- Mg2Sn(CN2)N2 (P-3m1), temperature: 300: HSE06 BTE-predicted c-direction phonon thermal conductivity κ<sub>ph</sub> at 300 K in HSE06 8.22 W m⁻¹ K⁻¹
- cubic ScNi (Pm-3m): r²SCAN+rVV10, from the optical spectrum free-carrier plasma energy 6.63 eV
- Th3P4-type Th<sub>3</sub>Sb<sub>4</sub>: r²SCANh E<sub>form</sub> -1.2 eV per atom
- ZnGa2GeN4 (P-42m): r2SCAN clamped-ion permittivity ε<sub>∞</sub> computed with the r2SCAN functional 5.62
- tetragonal InPb<sub>2</sub>Bi<sub>2</sub> (I4/mmm): r2SCAN E<sub>form</sub> 0.1 eV per atom
- Be2BN (R-3m): r2SCAN ρ<sub>calc</sub> 2.42 g/cc, E<sub>hull</sub> (compound itself excluded from the hull) 125 meV per atom, cohesive energy per atom 5.32 eV per atom, N(E<sub>F</sub>) 0.13 per eV per atom
- rhombohedral Al<sub>3</sub>VO<sub>7</sub> (R3m): r2SCAN net magnetic moment μ 0.0 μ_B/atom
- Pd2Pt2TeSe2S (P-1), temperature: 300: Boltzmann equation in PET-MAD, on a structure that the potential relaxed and DFT didn't directionally averaged lattice contribution to the thermal conductivity at 300 K (MLFF + BTE) 6.04 W m⁻¹ K⁻¹, κ<sub>ph</sub> at 300 K along the most thermally conductive direction, from the BTE using a machine learning potential (MLP) 6.51 W m⁻¹ K⁻¹, lattice contribution to the thermal conductivity at 300 K, minimized over direction (Boltzmann equation, ML interatomic potential) 5.44 W m⁻¹ K⁻¹, max-to-min anisotropy ratio of the phonon thermal conductivity at 300 K from BTE calculations with a machine-learned force field 1.20, Tr(κ<sub>L</sub>)/3 of the isotope-pure crystal at 300 K from the phonon Boltzmann equation with an ML interatomic potential 6.13 W m⁻¹ K⁻¹, MLIP-BTE average phonon linewidth normalized by frequency at 300 K 0.55 %
- orthorhombic Ni<sub>2</sub>GaGe (Pmm2): r2SCAN net magnetic moment μ 0.0 μ_B/atom
- α-As<sub>2</sub>Te<sub>3</sub>, temperature: 300, bands: hse06, carriers: holes, doping: 19: AMSET without the carriers' screening of phonons (r²SCAN's bands fitted to HSE06's, with spin-orbit coupling) AMSET-calculated hole mobility μ<sub>h</sub> at 300 K 300 cm²/Vs, AMSET hole mobility along the second-best axis at 300 K 430 cm²/Vs, fraction of hole scattering due to polar phonons in the pure crystal at 300 K 93 %, inverse hole lifetime due to polar phonons in the impurity-free crystal at 300 K 26.0 per ps, μ<sub>h</sub> (p = 10¹⁹ cm⁻³, 300 K, AMSET) 245 cm²/Vs, σ (p = 10¹⁹ cm⁻³, 300 K, AMSET) 393 S/cm [expt.: hole mobility 80 cm²/(V s) (300 K)]
- Cu(CO)(BF4) (R3m): r²SCAN+U+rVV10 E<sub>form</sub> -2.0 eV per atom
- Li5Mg2AlP4 (I-42m): r2SCAN (remark: without LO-TO splitting) ω<sub>max</sub>(Γ) 469 1/cm
- HfSiO4 (I41/amd), temperature: 300: r2SCAN lattice contribution to the c-axis thermal conductivity at 300 K from Boltzmann transport theory at the r2SCAN level 22.23 W m⁻¹ K⁻¹, ratio of lattice thermal conductivity to coefficient of linear thermal expansion at 300 K (r2SCAN) 7.23 MW/m [expt.: thermal conductivity 11 W/(m K) (polycrystal, 295 K)]
- rhombohedral ordered Ba<sub>3</sub>V<sub>2</sub>Se<sub>0.5</sub>S<sub>7.5</sub> (R3c): r2SCAN ρ<sub>calc</sub> 3.41 g/cc, E<sub>hull</sub> (compound itself excluded from the hull) 20 meV per atom, cohesive energy per atom 4.67 eV per atom
- monoclinic ZnInGaAs<sub>2</sub>S (Cm): HSE06 computed minimum direct band gap 1.26 eV
- tetragonal Mg<sub>3</sub>As<sub>2</sub> (P4<sub>2</sub>/nmc): r²SCAN+rVV10 ρ<sub>calc</sub> 3.14 g/cc, E<sub>hull</sub> (compound itself excluded from the hull) 18 meV per atom, cohesive energy per atom 3.08 eV per atom [expt.: Mg3As2 (Mn2O3 type, Ia-3): density 3.148 g/cm³]
- orthorhombic ZnGeN<sub>2</sub>(320) (Pna2<sub>1</sub>): r²SCAN+rVV10 (remark: may be polar) surface formation energy 2.2 J/m2
- alpha-Hg<sub>2</sub>MoO<sub>4</sub> (C2/c): r2SCAN bulk modulus B<sub>0</sub> 60 GPa
- orthorhombic Co<sub>2</sub>AlB<sub>2</sub> (Cmmm): r2SCAN average volume per atom 9 Å³/atom
- orthorhombic SrSnO<sub>3</sub> (Pnma), wavelength: 248, thickness: 2000, diameter: 50, bias: 3, gap: HSE06, bands: semilocal: a photodiode's simulation (drift-diffusion, with HSE06's gap and AMSET on r²SCAN's bands) photodiode 3 dB bandwidth 4.46 GHz, QE (λ = 248 nm) 100 %, η × f<sub>3dB</sub> 4.46 GHz, saturation current density J<sub>sat</sub> 400.1 A/cm²
- triclinic HgNiAsO<sub>4</sub> (P-1): r²SCAN+U E<sub>form</sub> -1.2 eV per atom
- orthorhombic SrSn<sub>4</sub> (Cmcm): r2SCAN bulk modulus B<sub>0</sub> 45 GPa
- Lu2O2Te (P-3m1), (01-12) surface: r2SCAN surface formation energy 0.7 J/m2
- trigonal LiZnCr(PO<sub>4</sub>)<sub>2</sub> (P3): r²SCAN+U E<sub>hull</sub> (compound itself excluded from the hull) 40 meV per atom
- alpha-ThSi2-type LaSi<sub>2</sub>: r2SCAN energy width of the hyperbolic regime 0.00 eV, CIE 1976 a,b chroma 6, lightness index L* 77, CIELAB red–green component 1, b* value 6, minimum ħω_p over polarizations 4.76 eV
- Hf2NbAl (Cmcm), (010) surface: r2SCAN surface formation energy 2.1 J/m2
- trigonal LaAl<sub>2</sub>Si<sub>2</sub>(01-11) (P-3m1): r2SCAN work function φ 3.4 eV
- Si11As4 (P-3m1): r2SCAN E<sub>form</sub> 0.0 eV per atom
- monoclinic CsNbO<sub>2</sub>F<sub>2</sub> (Pc): a learned potential, harmonic, on a structure that the potential relaxed and DFT didn't frequency of the softest zone-centre optic mode with a machine-learning interatomic potential (negative when imaginary) 53 1/cm, highest Γ-point phonon frequency without LO-TO splitting (machine-learning potential) 921 1/cm, MLIP-predicted frequency of the softest cell-doubling mode (negative for an unstable mode) -22 1/cm, frequency of the most unstable phonon mode with a machine-learned interatomic potential (negative, or 0 if all modes are stable) -22 1/cm, MLIP maximum phonon frequency 973 1/cm
- trigonal Ba<sub>8</sub>Al<sub>16</sub>O<sub>31</sub> (P312): TASK computed band-gap energy 4.1 eV
- cubic BiCu<sub>7</sub>O<sub>12</sub> (Im-3): r²SCAN+U bulk modulus B<sub>0</sub> 201 GPa
- RbPrSiSe4 (P21): r²SCAN+rVV10 ρ<sub>calc</sub> 4.57 g/cc, E<sub>hull</sub> (compound itself excluded from the hull) -44 meV per atom